| Formula | Symmetry | System | Theory | Remark | Result | measured |
|---|---|---|---|---|---|---|
| Cs2MoOBr5 | I4mm | - | CHGNet 0.3.0 (machine-learned potential) | - | atomic volume 37.1 Å3/atom | - |
| SiN2 | Pa-3 | +1.5% uniaxial strain along [110], other dimensions held | GGA-PBEsol | - | strain energy 4.074 meV atom⁻¹; uniaxial normal stress (compression negative) 11.73 GPa | - |
| Cu3C | R-3c | on the lattice of Ni3C | MS-B86bl | - | density of states within about 0.4 eV of the Fermi energy 0.486 states/eV per atom | - |
| MgTi₂Cu₃ | P4/mmm | in the MgTi₂Pd₃ lattice | GGA-PBEsol | - | magnetic moment 0.19 Bohr magnetons per atom | - |
| Lu₂ScZrP₄ | P2/m | - | HSE | doubtful: it includes the strain energy of another functional's geometry | formation enthalpy -1.70 eV atom⁻¹ | - |
| TeO₂ | Fdd2 | +1% [010] uniaxial strain | PET-MAD-S 1.6 (machine-learned potential) | - | atomic volume 15.9 Å3/atom | unstrained TeO2 (P41212): volume = 14.70 Å³/atom (diffraction) |
| Co3N | P6322 | - | r²SCAN | doubtful | lowest optical-branch frequency at the BZ center (negative for an imaginary mode) -673.5 cm-1 | - |
| L10 FePt | P4/mmm | +2% uniaxial strain along [100] | r²SCAN | - | lowest optical-branch frequency at the BZ center (negative for an imaginary mode) 160.4 cm-1 | - |
| WGeSi | C2/c | - | mBEEF | doubtful: it includes the strain energy of another functional's geometry | formation enthalpy 0.06 eV atom⁻¹ | - |
| Pd₅Cd | Cmmm | - | r²SCAN | without LO-TO splitting | top zone-centre optical mode 202 cm-1 | - |
| SrNiCuZn | R3m | - | PET-OMat-S (machine-learned potential) | - | formation enthalpy -0.19 eV atom⁻¹ | - |
| Pt₂SSe | P4̄m2 | -3% [110] uniaxial strain | PET-OMAD-S (machine-learned potential) | - | lowest optical-branch frequency at the BZ center (negative for an imaginary mode) 94.11 cm-1 | - |
| Ba₂Sr₂AsSbI₂ | P2/m | - | r2SCAN+D3(BJ)-ATM | - | formation enthalpy -1.75 eV atom⁻¹ | - |
| ZrIr₂Zn | P4/mmm | - | r²SCAN | - | formation enthalpy -0.73 eV atom⁻¹ | - |
| monoclinic wolframite ScNbO₄ | - | biaxially strained by +3% in the (001) plane, cell otherwise fixed | r2SCAN0 | - | computed minimum direct band gap 6.070 eV | ScNbO4 (P2/c): optical gap = 4.8 eV (from a fit with excitons, not a Tauc plot, at room temperature, by diffuse reflectance, on a powder) |
| NbPt₂ | I4/mmm | - | GGA-PBEsol | without LO-TO splitting | top zone-centre optical mode 178 cm-1 | - |